Computed values

compound, symmetry, case, theory, remark, result, observed
La6RuIr2Rh, R3, "Hf substituting for La (site 2 of 2), 1 in 18", r2SCAN+SOC, doubtful: it includes the strain energy of another functional's geometry, substitution energy 0.48 eV, -
HfTaNb4N6, "P-6m2, hexagonal", "point defect Bi_Nb (site 1 of 2), 25% Bi", r²SCAN, -, mean distance from the doped site to its 6 nearest neighbours 2.853 Å; change in volume per atom 14.08 %, -
Co2Pd2Ni3, "Imm2, orthorhombic", "(110)-oriented surface, 10.4 Å film", GGA-PBEsol, -, magnetic moment 0.93 μB per atom, -
yttrium disilicide (YSi2), -, "thin (10-11)-oriented layer, about 8 Å thick, with Sn for the outermost Si", rev-vdW-DF2, -, density of states within about 0.2 eV of the Fermi level 0.467 states/eV per atom, -
In4GaAl3P8, Cm, "neutral In vacancy (site 3 of 3), 32-atom cell", AM05, "doubtful: the moment doesn't fit the electron count, so bands are partly filled on this k-mesh", net spin moment of the cell 0.555 μB; largest spin moment on one atom 0.067 μB, -
Sc3Pd2Zn7, C2/m, "Cd substituting for Pd, 1 in 6", HSE, -, substitution energy 1.11 eV, -
ScAgGa, "P-62m, hexagonal", "(10-10)-oriented surface, 19.2 Å film", mBEEF, doubtful, density of states within about 0.2 eV of the Fermi level 0.482 states/eV per atom, -
lead(II) oxide (PbO), "Pnma, orthorhombic", -, HSE, -, calculated smallest direct gap 2.729 eV, "PbO (P4/nmm): smallest direct gap = 2.84 eV (300 K, optical absorption)"
Ca2PtAl3, "P6_3/mmc, hexagonal", -, optB88-vdW, -, density of states within about 0.4 eV of the Fermi level 0.360 states/eV per atom, -
monoclinic lutetia, -, "(100)-oriented surface, 17.9 Å film", GGA-PBEsol, -, surface energy 1.29 J/m², -
tin sesquiselenide (Sn2Se3), "R-3m, rhombohedral", "two-dimensional structure, 3 layers", r2SCAN+D3(BJ), doubtful, cleavage energy 0.35 J/m², -
BaCa2Ti3F18, "Immm, orthorhombic", -, PET-MAD-S 1.6 (machine-learned potential), -, highest zone-centre vibration of the computed cell 675.8 cm⁻¹, -